Compound & Space group & Case & Functional & Remark & Result & expt. \\
\hline
rock-salt zirconium carbide & Fm-3m, #225 & -1% uniaxial strain along [111] & HSEsol & - & D(E) averaged from about 0.2 eV below to about 0.2 eV above E$_F$ 0.106 states/eV per atom; energy difference ΔE with respect to the unstrained lattice 1.726 meV atom⁻¹; stress along the uniaxial loading direction (positive for tension) -4.314 GPa & - \\
BeHgS$_2$ & P-4m2, #115 & - & DFT-PBEsol & - & mean κ$_{lat}$ (T = 300 K) 5.153 W/m·K; κ$_{lat}$ ⊥ c at 300 K 6.498 W/m·K; κ$_l$,avg (300 K, no isotope scattering) 5.192 W/m·K & - \\
Eu2Cu2SiGe & P-6m2 & on the lattice of Ca2Cu2SiGe & HISS & doubtful: it relaxed to a cell whose proportions differ from the given one's by over 8% & D(E) averaged from about 0.2 eV below to about 0.2 eV above E$_F$ 0.472 states/eV per atom; near-E$_F$ spin polarization 12.23 %; largest atomic spin magnetic moment 6.920 Bohr magnetons & - \\
BaAuGaSn2 & I4mm & - & HISS & - & theoretical bandgap energy 0.0 eV & - \\
mercury selenide & P3$_2$21, #154 & - & DFT-r2SCAN & without LO-TO splitting & highest-frequency Γ mode without LO–TO splitting 227 cm⁻¹ & HgSe (F-43m): highest zone-centre phonon = 132 cm⁻¹ (far-infrared reflectivity) \\
CoGe$_2$Si$_2$Ti & R3m, #160 & - & DFT-PBEsol & without LO-TO splitting & highest-frequency Γ mode without LO–TO splitting 421 cm⁻¹ & - \\
MgZn3S4 & P-4m2 & - & DFT-r2SCAN & - & E$_f$ -1.2 eV/atom & - \\
CHf$_2$Sn & R-3m, #166 & - & DFT-PBEsol & - & (ρλ)_ab 9.520 10⁻¹⁶ Ω m²; c-axis resistivity–mean free path product 27.65 10⁻¹⁶ Ω m² & - \\
IPSr$_2$ & P-3m1, #164 & - & DFT-r2SCAN & - & electron effective mass m* 0.65 m₀ & - \\
As$_2$LuTa & P6$_3$/mmc, #194 & - & SevenNet-0 (machine-learned potential) & - & G$_H$ 30.72 GPa; aggregate Young's modulus Y (VRH) 84.60 GPa; c$_{11}$ 134.0 GPa; c$_{12}$ 91.58 GPa; c$_{13}$ 108.6 GPa; c$_{33}$ 161.4 GPa & - \\
Cs$_2$FI$_3$V & Immm, #71 & +3% uniaxial strain along [010], other dimensions held & DFT-HSE06 & - & mean distance to the closest neighbouring atom 2.962 angstrom; shortest V–neighbor distance in the first coordination shell 2.153 angstrom; longest V–X distance (X = first-shell neighbor) 2.153 angstrom & - \\
P$_2$PbSi & I-42d, #122 & on the lattice of CdSiP2 & DFT-HSE06 & - & D(E) averaged from about 0.2 eV below to about 0.2 eV above E$_F$ 0.190 states/eV per atom & - \\